Mg2CoSn (space group P63/mmc) by DFT (PBEsol) (remark: without LO-TO splitting) => top optical phonon 289 cm⁻¹
BaS2 (space group Immm), (010)-plane biaxial strain: +3.6% by MACE-MPA-0+D3(BJ) (machine-learned potential) => volume 31.9 Å³ per atom [experimental value: unstrained BaS2 (C2/c): volume 29.04 Å³/atom (diffraction)]
Sn2OFBr (space group Cmme), [010]–[001] shear strain: +5.4% by DFT-LDA => energy relative to the unstrained cell 3.558 meV/atom, shear stress 1.134 GPa
In6P5Sb (space group C222) by DFT (PBEsol) (remark: without LO-TO splitting) => top optical phonon 320 cm⁻¹
Sc2ZrN2 (space group R-3m) by rVV10 => energy of formation -1.56 eV per atom
Sb4Te4I3Cl (space group Cm) by r2SCAN+D3(BJ) (remark: without LO-TO splitting) => top optical phonon 195 cm⁻¹
TaNi6Si4 (space group P-6m2) by HSE06 hybrid DFT => calculated band gap 0.00 eV
BaSrTa4O12 (space group P2/m) by HISS => bulk modulus 140 GPa
MgCd2HgS4 (space group I-42m), (001)-plane biaxial strain: -1% by rev-vdW-DF2 => calculated smallest direct gap 1.089 eV
Ca6MgCd3InGa (space group I4mm) by r2SCAN meta-GGA => density 3.920 g/cm³, mean distance to the nearest neighbour 3.275 Å, lattice constant a 5.414 Å, lattice constant c 22.73 Å, mean distance from Ga to its 8 nearest neighbours 3.259 Å, mean distance from In to its 8 nearest neighbours 3.259 Å
TaZrCrRu (space group P4mm) by r2SCAN meta-GGA => lowest optical phonon at the zone centre (negative if imaginary) 116.6 cm⁻¹
ScPt2Pb (space group Fm-3m) by DFT-LDA => volume 18.0 Å³ per atom
PdSnSe2 (space group R-3m) by PET-OMAD-S (machine-learned potential) => energy of formation -0.35 eV per atom
BaSrLaNbO6 (space group Cm) by r2SCAN meta-GGA => energy of formation -3.28 eV per atom
Mn2FeGa (space group P4/mmm) by HISS (remark: doubtful: it relaxed to a cell whose proportions differ from the given one's by over 8%; without LO-TO splitting) => top optical phonon 242 cm⁻¹
CaInVF6 (space group P312) by PBEsol+DMFT => largest lasting moment of a d shell in the paramagnet 1.964 μB, largest instantaneous moment of a d shell 2.081 μB
Pb3GeTe8 (space group P422) by PET-MAD-S 1.6 (machine-learned potential) => volume 32.3 Å³ per atom
ilmenite-type MgGeO3 (space group R-3), -3% uniaxial strain along [0001] by r2SCAN0 => calculated smallest direct gap 7.176 eV [experimental value: unstrained MgGeO3 (Pbca): optical gap 5.68 eV (polycrystal, 295 K, diffuse reflectance)]
VAg2 (space group Cmcm) by DFT (PBEsol) (remark: not the ground state) => bulk modulus 130 GPa
CaPtAsN (space group P4/nmm) by DFT-LDA => energy of formation -0.71 eV per atom
Mg4PtCu (space group I422) by DFT (PBEsol) => shear modulus (Hill average) 29.68 GPa, Young's modulus (Hill average) 78.26 GPa, elastic constant C11 95.66 GPa, elastic constant C12 75.21 GPa, elastic constant C13 41.52 GPa, elastic constant C33 139.4 GPa
ZrV4W (space group F-43m) by HSE03 => volume 15.0 Å³ per atom
BaInSb (space group Cmc21) by HSE06 hybrid DFT => calculated band gap 0.38 eV
Ca3Cd (space group Pm-3m) by r2SCAN-L => density of states within about 0.2 eV of the Fermi level 1.132 states/eV per atom